Computed values

KAgSnCl6 in P312 was studied in PBEsol+SOC, where its calculated E_g (direct) equals 1.888 eV.
Within DFT-r2SCAN, LuCo2Ge2 in I4/mmm (uniaxial strain ∥ [001]: +1.5%) is found to have a lattice parameter a of 3.860 Å, a lattice parameter c of 10.14 Å, a mass per unit volume of 9.626 g/cc, an average nearest-neighbor distance of 2.446 Å, a minimum first-shell distance around Ge of 2.304 Å and a d_max from Ge to its first coordination shell of 2.554 Å.
HfTi2Hg3 in P4/mmm was studied in DFT-PBEsol, where its lowest Γ-point phonon frequency excluding acoustic modes (imaginary reported as negative) equals 58.88 cm^-1.
ordered Ba0.5Sr2.5NiO4 in C2 was studied in rigid-ion Morse (force field), where its highest Γ-point phonon frequency of the simulation cell equals 658.4 cm^-1 and its energy of mixing ΔE_mix (reference states: Ba3NiO4 and Sr3NiO4, both in space group R-3c) equals 6.603 meV atom⁻¹.
Ti3MoSi2 in Cmmm was studied in DFT (LDA) (remark: doubtful: it includes the strain energy of another functional's geometry), where its formation energy equals -0.61 eV per atom.
Within DFT-r2SCAN, InGa2AlP4 in I-42m is found to have an average volume per atom of 21.6 A^3/atom.
Experimentally, CdSe (P63mc) has a band gap of 1.75 eV (wurtzite, 298 K). wurtzite cadmium selenide in P6_3mc was studied in DFT-HSE06, where its calculated electronic band gap equals 1.56 eV.
Within DFT-PBEsol, NiAu2Zn in P4/mmm is found to have a second-order elastic constant C13 of 153.2 GPa, a second-order elastic constant C33 of 202.1 GPa, a second-order elastic constant C44 of 82.15 GPa, an orientationally averaged unscreened plasma frequency of 4.384 eV, an ω_p (basal plane) of 4.787 eV and a c-axis unscreened plasma energy of 3.441 eV.
AcSCl in F-43m (-0.5% equibiaxial strain in (111)) was studied in PET-OMat-S (machine-learned potential), where its average volume per atom equals 29.2 A^3/atom.
BeZn3SeTe2S in Pmm2 was studied in PET-MAD-S 1.6+D3(BJ) (machine-learned potential), where its average volume per atom equals 22.8 A^3/atom.
Within DFT (LDA), FrYTe2 in P63/mmc is found to have a compression modulus of 33 GPa.
Within DFT-r2SCAN, SrAg2SiS3Se in P1 is found to have a formation energy of -1.00 eV per atom.
Within DFT-PBEsol, Ga2SeTe2 in Cc is found to have a transverse acoustic velocity v_T in polycrystalline form of 1.819 km/s and a θ_D from elastic constants of 195.2 K.
ordered SnS0.2Se0.6Te0.2 in R3m was studied in SG4 (remark: without LO-TO splitting), where its highest-frequency Γ mode without LO–TO splitting equals 201 cm^-1.
In the lab, Cs2NaLuCl6 (Fm-3m) shows a formation enthalpy of -2390 kJ/mol (ideal cryolite (elpasolite), cubic, single crystal, 298 K, solution calorimetry with thermochemical cycle). Cs2NaLuCl6 double perovskite in Fm-3m was studied in DFT-PBEsol, where its formation energy equals -2.17 eV per atom.
Within DFT-HSE06, CsZnP in P-6m2 is found to have a formation energy of -0.45 eV per atom.